ordered Ge0.75Si0.25 (#187), -3% uniaxial deformation along [0001]; LDA; mean atomic volume 21 Å³/atom
PtBi4 (#125); PBE; mean atomic volume 29 Å³/atom
ordered CdSe0.5Te0.5 (#8), (001)-plane biaxial strain: +2%; r²SCAN; mean atomic volume 33 Å³/atom
CoCu3Al6 (P3m1); PBE; mean atomic volume 15 Å³/atom
Sn5SeTe4 (C2/m); PBE; mean atomic volume 32 Å³/atom
ScCd4 (#87), -3% uniaxial deformation along [001]; MACE-MPA-0 (machine-learned potential); mean atomic volume 22 Å³/atom
Ga3O4 (#227); MACE-MPA-0 (machine-learned potential); mean atomic volume 11 Å³/atom
In2NAs (#115); LDA; mean atomic volume 20 Å³/atom
SiO2 (#139), -2% uniaxial deformation along [100]; r²SCAN; mean atomic volume 17 Å³/atom [experimental value: unstrained SiO2 (P3221): volume 12.56 Å³/atom (298 K, diffraction)]
VTaO4 (Cmmm), -1% biaxial strain in the (100) plane; PET-OMat-S (machine-learned potential); mean atomic volume 11 Å³/atom
HfSiO4 (#69); PBE; mean atomic volume 24 Å³/atom [experimental value: HfSiO4 (I41/amd): volume 10.73 Å³/atom (diffraction)]
ScAg2 (#139); PET-OMat-S (machine-learned potential); mean atomic volume 19 Å³/atom
hcp Ta (P63/mmc); r²SCAN; mean atomic volume 19 Å³/atom [experimental value: Ta (P-421m): volume 18.34 Å³/atom (diffraction)]
LaNiO3 (#221), P = 2 GPa; PBE; mean atomic volume 11 Å³/atom [experimental value: LaNiO3 (R-3c) at ambient pressure: volume 11.25 Å³/atom (diffraction)]
MgScGaO4 (#160), +1.5% uniaxial deformation along [0001]; LDA; mean atomic volume 11 Å³/atom
Na2GeO3 (#36); PBEsol; mean atomic volume 14 Å³/atom [experimental value: volume 13.83 Å³/atom (diffraction)]